- In2GaP3 in I-4m2, (100) surface plane, film thickness 6.1 Å: r2SCAN CBM depth below vacuum 4.75 eV
- LiNbO2 in P63/mmc, (11-20) surface, 7.2 Å film: PBE CBM depth below vacuum 2.65 eV
- In3Ga2AlP6 in C2, (100) surface plane, film thickness 12.0 Å: HSE06@PBE CBM depth below vacuum 3.90 eV
- Sc3In2N5 in C2/m, (100) surface plane, film thickness 14.0 Å: PBEsol CBM depth below vacuum 3.59 eV
- GaP, (11-20) film, about 8 Å thick: PBEsol CBM depth below vacuum 3.88 eV
- H2MnO2, neutral V_Mn in a sheet, 35-atom supercell: RPBE (remark: not the ground state) CBM depth below vacuum 2.64 eV
- Si2P2O in Cmc21, (010) surface plane, film thickness 12.7 Å: PBE CBM depth below vacuum 4.19 eV
- cristobalite-type GeO2 in P41212, (001) surface plane, film thickness 7.2 Å: PBEsol CBM depth below vacuum 5.88 eV
- wurtzite MgTe, (10-10) surface plane, film thickness 8.0 Å: LDA CBM depth below vacuum 3.86 eV
- MoSeTe in P-3m1, sheet, 1L: PBE (remark: doubtful) CBM depth below vacuum 4.17 eV
- ZrNBr in R-3m, sheet, 1L: PBE+D3(BJ) CBM depth below vacuum 4.61 eV
- Li2SnN2 in P-3m1, (11-20) surface plane, film thickness 9.8 Å: r2SCAN CBM depth below vacuum 3.40 eV
- Hf2N2O in C2/c, (001) surface plane, film thickness 7.2 Å: PBEsol CBM depth below vacuum 4.09 eV
- 3R-MoSSe in R3m, sheet, 3 monolayers: PBE+D3(BJ) (remark: doubtful) CBM depth below vacuum 5.37 eV
- InGaAlSb3 in P3m1, (11-20) surface plane, film thickness 8.9 Å: PBEsol CBM depth below vacuum 4.02 eV
- AlBN2 in R3m, (11-20) surface plane, film thickness 7.2 Å: PBE CBM depth below vacuum 2.81 eV
- cotunnite-type BaH2, (001) surface plane, film thickness 3.9 Å: HSEsol CBM depth below vacuum 1.09 eV
- α-cristobalite SiO2 in P41212, (001) surface plane, film thickness 5.3 Å: PBE CBM depth below vacuum 4.58 eV; vs measured: SiO2 (amorphous): electron affinity = 0.9 eV (298 K)
- marcasite-type OsP2 in Pnnm, (010) surface, 5.9 Å film: PBEsol CBM depth below vacuum 5.00 eV
- WMoO6 in Pm, sheet, 1L: rVV10 (remark: doubtful) CBM depth below vacuum 7.59 eV
- Ti2Pt2GeSi in R3m, (11-20) surface plane, film thickness 8.3 Å: r2SCAN CBM depth below vacuum 4.15 eV
- rock-salt SnSe in Fm-3m, (001) surface, 6.0 Å film: r2SCAN CBM depth below vacuum 3.20 eV; vs measured: SnSe (orthorhombic (GeS-type, Pnma)): electron affinity = 4.03 eV ((100) face, photoemission plus optical absorption)
- In4Se3S in Cm, sheet, 1L: PBE+D3 (remark: doubtful) CBM depth below vacuum 4.37 eV
- PbFI, Bi_Pb in a sheet, +1.5% in-plane biaxial strain, 1 in 8 substituted: PBE (remark: doubtful) CBM depth below vacuum 4.46 eV